Calculations on Hf3VO8 (Immm) with HSE06 yield a calculated band gap of 2.61 eV.
Calculations on tetragonal RuO2 (ruthenium dioxide) (P4_2/mnm, tetragonal) (+1.5% uniaxial strain along [100], other dimensions held) with r2SCAN yield an electron-phonon resistivity at 300 K of 34.5 μΩ cm. As measured, unstrained RuO2 (P42/mnm) has a resistivity of 35.2 μΩ cm (295 K).
With vdW-DF3-opt2, we obtain for tetragonal HgF (mercurous fluoride) (I4/mmm, tetragonal) a mean atomic volume of 18.8 A^3/atom. When it is measured, the volume is 18.25 Å³/atom (diffraction).
With PET-OMat-S (machine-learned potential), we obtain for hexagonal RbKNaP (P6_3mc, hexagonal) a formation energy from the elements of -0.25 eV/atom.
With LDA, we obtain for cubic Y2PtAg (Fm-3m, cubic) an electronic density of states near the Fermi level (within about 0.2 eV) of 0.677 states/eV per atom and a mean magnitude of the group velocity on the Fermi surface of 5.151 10⁵ m/s.
With r2SCAN, we obtain for monoclinic TiNbS3Se (Cm, monoclinic) a calculated band gap of 0.00 eV.
With PBEsol, we obtain for orthorhombic LaCePt2In6 (Amm2, orthorhombic) a calculated band gap of 0.00 eV.
Calculations on SrCuAgGeS3Se (P1) with HISS (remark: doubtful: this method may have relaxed the cell to another structure than the given one) yield a calculated band gap of 2.38 eV.
Calculations on cubic ScNiCoIn (F-43m, cubic) with LDA yield an electronic density of states near the Fermi level (within about 0.2 eV) of 0.856 states/eV per atom, a mean magnitude of the group velocity on the Fermi surface of 3.287 10⁵ m/s, a largest atomic spin magnetic moment of 0.000 Bohr magnetons and a spin polarization near the Fermi level of -3.44 %.
Calculations on orthorhombic MgZn2Al3 (Cmmm, orthorhombic) (on the lattice of MgZn2Ga3) with r2SCAN (remark: without LO-TO splitting) yield an ω_max(Γ) of 317 cm^-1.
With LDA, we obtain for trigonal KCdTlCl6 (P312, trigonal) (remark: doubtful: it relaxed to a cell whose proportions differ from the given one's by over 8%) a direction-averaged hole mass m_h (harmonic mean) of 7.670 m₀, a modulus of rigidity (Hill average) of 6.68 GPa, a Hill-averaged Young's modulus of 18.21 GPa, an elastic stiffness coefficient c11 of 43.77 GPa and an elastic stiffness coefficient c12 of 27.06 GPa.
Calculations on tetragonal Fe4RuIrAl6 (I4/mmm, tetragonal) with rev-vdW-DF2 yield a net magnetic moment μ of 0.24 μB per atom.